DFT results

Cd2ZnS2Se (#44), (010) surface, 6.1 Å thick layer by GGA-PBE → calculated direct gap Eg,dir 1.659 eV
MgSnSTe (#160), (11-20) surface, 10.1 Å thick layer by GGA-PBE → calculated direct gap Eg,dir 0.600 eV
In2TeS (Pmn21), (100) surface, 8.5 Å film by GGA-PBEsol → calculated direct gap Eg,dir 1.133 eV
ThCl4 (I41/amd), (110) surface, 14.9 Å film by HSEsol → calculated direct gap Eg,dir 5.270 eV
CuPt-ordered In2AsSb (#160), (11-20) surface, 6.6 Å thick layer by LDA (remark: doubtful: the gap is so narrow that the bands may be crossed or inverted) → calculated direct gap Eg,dir 0.472 eV [lab value: InAs0.50Sb0.50 (alloy, zinc blende, F-43m): band gap = 0.11 eV (film, 5 K, magneto-infrared transmission)]
Mg2Zn3S5 (R3m), (11-20) surface, 7.7 Å film by r²SCAN → calculated direct gap Eg,dir 3.408 eV
CdCl2-type CdBr2 (R-3m) by HSE06 → calculated direct gap Eg,dir 4.150 eV [lab value: band gap = 4.5 eV]
diamond cubic Si (Fd-3m), (111) surface, 6.3 Å film, hydrogen-capped by HSEsol → calculated direct gap Eg,dir 2.765 eV [lab value: bulk Si (diamond, Fd-3m): smallest direct gap = 3.4 eV (approximate)]
zinc-blende GaAs (F-43m), (110) surface, 4.0 Å film by GGA-PBEsol → calculated direct gap Eg,dir 1.714 eV [lab value: bulk GaAs (F-43m): band gap = 1.42 eV (298 K, direct)]
hexagonal gallium nitride, (10-10) surface, 5.6 Å thick layer by revPBE → calculated direct gap Eg,dir 2.159 eV [lab value: bulk GaN (wurtzite, P63mc): band gap = 3.4 eV (optical)]
2H β-gallium selenide, ultrathin sheet, 1 ML by PBE0@PBE → calculated direct gap Eg,dir 3.677 eV [lab value: bulk GaSe (P63/mmc): smallest direct gap = 1.97 eV (powder, diffuse reflectance)]
Sb4Se3Te3 (#6), ultrathin sheet, layer count 2 by LDA → calculated direct gap Eg,dir 0.466 eV
YNbN2S (#187), (11-20) surface, 7.3 Å thick layer by GGA-PBE → calculated direct gap Eg,dir 0.769 eV
anatase-type tin dioxide by LAK → calculated direct gap Eg,dir 2.426 eV [lab value: SnO2 (P42/mnm): band gap = 3.6 eV (300 K, optical)]
Cd5S3Se2 (#160), (11-20) surface, 4.3 Å thick layer by MS2 → calculated direct gap Eg,dir 2.272 eV
α-magnesium chloride (#166), ultrathin sheet, 1 ML by LDA (VWN) → calculated direct gap Eg,dir 5.802 eV [lab value: bulk MgCl2 (R-3m): band gap = 9.2 eV]